Computed values

[DFT-PBEsol] lanthanum, (0001) surface slab, about 9 Å thick, with Sc for the outermost La (remark: doubtful: the average over energy may be far from the value at the Fermi level itself, and can even change the other way): average DOS within approximately ±0.2 eV of the Fermi level = 3.332 states/eV per atom
[DFT-PBEsol] AgCuAl2 [No. 99]: average volume per atom = 14.9 Å^3/atom
[DFT-PBE] ordered NiCl1.5Br0.5 [No. 12], two-dimensional crystal, 1 layer (remark: doubtful: it includes the strain energy of another functional's geometry): formation energy from the elements = -0.70 eV/atom
[WC] alpha-molybdenum disilicide [No. 139], (001) surface, 15.7 Å film (remark: doubtful): average DOS within approximately ±0.2 eV of the Fermi level = 0.277 states/eV per atom
[PBE0@PBE] InGaAlP3 [No. 8], (010) surface, 8.0 Å film: theoretical E_gap = 2.83 eV
[DFT-PBE] Ca2GaSn [No. 38], neutral Ga-on-Sn antisite defect, 28-atom cell, from the pure elements (remark: doubtful: it includes the strain energy of another functional's geometry): formation enthalpy = 0.47 eV
[DFT-PBEsol] ordered Mg0.75Cd0.25 [No. 221]: average DOS within approximately ±0.2 eV of the Fermi level = 0.406 states/eV per atom, Fermi velocity averaged over the Fermi surface = 10.36 10⁵ m/s
[DFT-HSE06] zinc-blende CdTe [F-43m]: theoretical largest spacing between adjacent energy levels near the Fermi level = 1.619 eV, theoretical highest occupied to lowest unoccupied eigenvalue gap = 1.619 eV; vs expt.: band gap 1.5 eV (zinc blende)
[DFT-PBE] diamond cubic tin, (001) surface, 6.6 Å film, hydrogen-capped: slab thickness between the outermost non-H nuclei = 4.849 angstrom, d_min (non-H atoms only) = 2.848 angstrom
[rev-vdW-DF2] boron arsenide [No. 156], two-dimensional crystal, 3 layers: ionization energy = 5.13 eV
[DFT-PBEsol] rock salt indium nitride, (001) surface, 9.3 Å film: average distance from each atom to its closest neighbor = 2.305 angstrom, slab thickness d between the centres of the outermost atoms = 6.948 angstrom, smallest interatomic separation = 2.301 angstrom
[DFT-PBEsol] Ti2CN [No. 123], neutral vacant C site, 32-atom cell: average outward relaxation of the first-neighbor shell around the defect = 0.086 angstrom, maximum atomic displacement in the host lattice = 0.092 angstrom
[PW91] fully lithiated graphite (LiC6), neutral vacant Li site, under -3% of biaxial strain in the (0001) plane, 42-atom cell: average DOS within approximately ±0.4 eV of the Fermi level = 0.161 states/eV per atom
[DFT-PBEsol] ordered GaTe0.75S0.25 [No. 1], Si atom occupying a Ga lattice site (site 4 of 4), 1 in 16: theoretical largest spacing between adjacent energy levels near the Fermi level = 0.594 eV, theoretical highest occupied to lowest unoccupied eigenvalue gap = 0.000 eV
[PBE+D3(BJ)] ordered InP0.5As0.5 [No. 160] (remark: doubtful: it includes the strain energy of another functional's geometry): formation energy from the elements = -0.17 eV/atom
[rSCAN] CaMg2Sb2 [P-3m1], (10-11) surface, 7.1 Å film: theoretical E_gap = 1.37 eV
[DFT-r2SCAN] WVSe2Te2 [No. 187], I atom occupying a Te lattice site, 1 in 8: average DOS within approximately ±0.4 eV of the Fermi level = 0.210 states/eV per atom, DOS spin polarization near E_F = -36.40 %, total spin moment m_s of the cell = 3.003 Bohr magnetons, maximum local spin moment = 1.191 Bohr magnetons
[DFT (LDA)] A15 Mo3Ge [No. 223], Ga atom occupying a Ge lattice site, 25% Ga: average DOS within approximately ±0.4 eV of the Fermi level = 0.504 states/eV per atom
[DFT-PBEsol] PbGeCSi [No. 160], N atom occupying a C lattice site, 25% N: lattice constant a = 3.841 angstrom, c-axis length = 18.68 angstrom, mean distance between the dopant and the closest atom = 1.778 angstrom, per-atom volume change ΔV/V_0 = 1.033 %
[PBE+D3(BJ)] 3R-niobium diselenide, two-dimensional crystal, 3 layers: average DOS within approximately ±0.2 eV of the Fermi level = 0.872 states/eV per atom
[DFT-PBEsol] HgTe [P3221]: theoretical smallest valence-to-conduction band gap at the same k-point = 0.559 eV; vs expt.: HgTe (F-43m): band gap 0 eV (a semimetal, at an unstated temperature)
[MACE-MPA-0 (machine-learned potential)] barium titanate [No. 20], neutral vacant O site (site 4 of 5), 30-atom cell, from the pure elements: formation enthalpy = 5.03 eV
[DFT-PBEsol] SrCuSb [P63/mmc], As substituting for Sb, 1 in 8 (remark: doubtful): substitutional energy = -0.17 eV
[DFT (LDA)] cesium iodide [No. 225], (110) surface, 13.5 Å film: electron affinity (EA) = 2.02 eV; vs expt.: CsI (Pm-3m): electron affinity 0.1 eV
[DFT-PBE] ordered GaTe0.5S0.5, two-dimensional crystal: conduction-band effective mass = 0.20 m₀
[DFT-PBEsol] MgSnAs2 [No. 160], (11-20) surface, 4.3 Å film: average distance from each atom to its closest neighbor = 2.532 angstrom, slab thickness d between the centres of the outermost atoms = 3.009 angstrom, smallest interatomic separation = 2.506 angstrom
[rSCAN] niobium carbide, (001) surface slab, about 11 Å thick: vacuum work function = 3.74 eV
[DFT-PBEsol] ullmannite-type PdSbS, (001) surface, 12.5 Å film: ionization energy = 4.82 eV
[DFT-PBE] ordered Hf0.5Ti0.5O2 [No. 88]: mean electronic dielectric constant ε_∞ = 5.765, polarization-averaged long-wavelength refractive index = 2.401, extraordinary minus ordinary refractive index = -0.205; vs expt.: Hf0.5Ti0.5O2 (orthorhombic, Pbcn): refractive index 2.08 (film, at 550 nm, as deposited, XPS Hf:Ti 0.48:0.52)
[PET-OMAD-S (machine-learned potential)] ordered Al4Sb0.5As2.5Bi [No. 121]: average volume per atom = 25.6 Å^3/atom
[DFT-r2SCAN] LiAlSi [P4/nmm], neutral Li-on-Si antisite, 24-atom cell, from the pure elements: formation enthalpy = 0.99 eV
[DFT-PBE] α-Ti [P63/mmc], (0001) surface, 9.2 Å film: average DOS within approximately ±0.2 eV of the Fermi level = 1.695 states/eV per atom